Calculated properties

[HISS] In3AlP3Sb [Cm]: volume = 25.8 Å³/atom
[r2SCAN] cubic Cu3N (copper(I) nitride) [Pm-3m, No. 221], biaxial ε_∥ = +0.75%, (001) plane: volume = 13.7 Å³/atom [experimental value: unstrained Cu3N (Pm-3m): volume 13.87 Å³/atom (diffraction)]